Calculated properties

When a (001) slab of Cr3 S4 (C2/m, monoclinic) (15.5-Å-thick slab) is calculated with PBEsol (remark: not the ground state), the work function is 5.03 eV.
When a (110) slab of Pd1 Rh1 (P4/mmm, tetragonal) (11.5-Å-thick slab) is calculated with revPBE, the work function is 4.91 eV.
We ran LDA on the (010) surface of HfTiSi2 (Pmc21) (15.4 Å film) and found that its work function is 3.87 eV.
When a (010) slab of Si1 Ti1 (Cmmm, orthorhombic) (12.3-Å-thick slab) is calculated with LDA, the work function is 3.85 eV.
When a (11-20) slab of C1 Ta1 (P6_3mc, hexagonal) (3.4-Å-thick slab) is calculated with PBE (remark: doubtful), the work function is 3.83 eV. In the lab, C1 Ta1 (Fm-3m) shows a work function of 3.7 eV (in vacuum, approximate).
When a (10-10) slab of Ag1 Li1 (P6_3/mmc, hexagonal) (5.1-Å-thick slab) is calculated with PW91, the work function is 3.23 eV.
When the (11-20) surface of L11 CuNi (R-3m) (6.2 Å film) is calculated with PBEsol, the work function is 4.61 eV.
We ran PBEsol on a (10-11) slab of Au2 In3 Sn1 (R-3m, rhombohedral) (8.0-Å-thick slab) and found that its work function is 4.16 eV.
When the (111) surface of fluorite-type CoSi2 (Fm-3m) (18.4 Å film) is calculated with RPBE, the work function is 5.00 eV. In experiments on CoSi2 (Fm-3m), the work function is 4.55 eV (polycrystal).
When a sheet of graphite (C) (P63/mmc) (2 layers) is calculated with LDA (remark: doubtful), the work function is 4.52 eV. In experiments on C (graphene, P63/mmc), the work function is 4.39 eV (monolayer, threshold X-PEEM).
We ran PBE on the (11-20) surface of LiNiO6I (P312) (5.0 Å film) and found that its work function is 6.91 eV.
When a (110) slab of ordered Ti0.5Zr0.5N (P4/mmm, tetragonal) (8.8-Å-thick slab) is calculated with r2SCAN (remark: doubtful), the work function is 2.13 eV.